Simulation summary

Compound & Space group & Case & Theory & Remark & Result & measured \\
\hline
InGa2AlP4 & R3m & - & PBEsol & - & cell volume per atom 21.5 Å³/atom & - \\
GaAlLu6N2 & Fm-3m & lattice fixed to that of Sc6AlGaN2 & PBEsol & - & lowest ω_opt(Γ) (< 0 if imaginary) 33.89 cm⁻¹ & - \\
LuSi & Cmcm & - & LDA & doubtful & average Fermi velocity 4.886 10⁵ m/s & - \\
AlCu2Ti & Fm-3m & - & LDA & - & N(E) within ~0.2 eV of EF 0.405 states/eV per atom; average Fermi velocity 5.142 10⁵ m/s & - \\
Zr2Te3SeCl4 & Cm & under +4.5% shear between [100] and [010] & PBEsol & doubtful: it relaxed to a cell whose proportions differ from the given one's by over 8% & strain energy per atom 4.301 meV/atom; tangential stress 1.095 GPa & - \\
ZnHgCd2Te4 & P3m1 & under +2.25% shear between [0001] and [11-20] & Stillinger-Weber (force field) & - & lowest ω_opt(Γ) (< 0 if imaginary) 31.22 cm⁻¹ & - \\
CaIrAl4Si2 & P4/mmm & - & HSE06 & - & N(E) within ~0.2 eV of EF 0.157 states/eV per atom; arithmetic mean of the Voigt and Reuss shear moduli 57.57 GPa; Young's modulus (Voigt–Reuss–Hill average) 145.4 GPa; stiffness matrix element C11 169.1 GPa; stiffness matrix element C12 64.79 GPa; stiffness matrix element C13 66.17 GPa & - \\
AuSr2 & I4/mmm & - & PBEsol & - & ρλ perpendicular to the c-axis 14.89 10⁻¹⁶ Ω m²; out-of-plane (c-axis) ρλ product 16.02 10⁻¹⁶ Ω m²; Poisson's ratio (Hill) 0.278; polycrystalline longitudinal sound velocity 2.667 km s⁻¹; polycrystalline transverse sound velocity 1.480 km s⁻¹; Debye temperature (elastic) 151.2 K & - \\
AlAcLi2Te3S & Cm & - & MACE-MPA-0 (machine-learned potential) & - & incompressibility 33 GPa & - \\
CuNb2C & R-3m & lattice fixed to that of Nb2AuC & PBEsol & - & calculated bandgap energy 0.00 eV & - \\
wurtzite BP & - & - & MS-B86bl & - & cell volume per atom 11.8 Å³/atom & BP (F-43m): volume = 11.77 Å³/atom (diffraction) \\
Sr2Ca2SbBiO & I4mm & +1% uniaxial strain along [001] & PBEsol & - & lowest ω_opt(Γ) (< 0 if imaginary) 62.61 cm⁻¹ & - \\